PbHfO$_{3}$ (space group Pnma, #62) by SevenNet-0 (machine-learned potential) -> cell volume per atom 14.1 Å³ per atom; vs observed: PbHfO3 (Pbam): volume = 13.97 Å³/atom (diffraction)